Comparing methods with experiment: volume

LuNi2 Laves phase. Calculations give 13.55 Å³/atom with LDA, 14.31 Å³/atom with r²SCAN, 14.94 Å³/atom with revPBE, 14.57 Å³/atom with HSE06, 14.08 Å³/atom with PBEsol, 14.03 Å³/atom with HSEsol, 14.81 Å³/atom with PBE and 14.89 Å³/atom with optPBE-vdW. Measurements give 14.81 Å³/atom (diffraction) and 14.69 Å³/atom (diffraction).

Th6Mn23-type Zr6Fe23. Calculations give 13.98 Å³/atom with r²SCAN. Measurements give 13.77 Å³/atom (diffraction).

Ba3ZrRu2O9 (P63/mmc). Calculations give 13.64 Å³/atom with PBEsol, 13.63 Å³/atom with PET-OMAD-S (machine-learned potential) and 13.9 Å³/atom with r²SCAN. Experiment gives 13.76 Å³/atom (diffraction).

C2H12GaN2O11P3 (Cc). Calculations give 9.01 Å³/atom with r2SCAN+rVV10. Measurements give 9.26 Å³/atom (293 K, diffraction).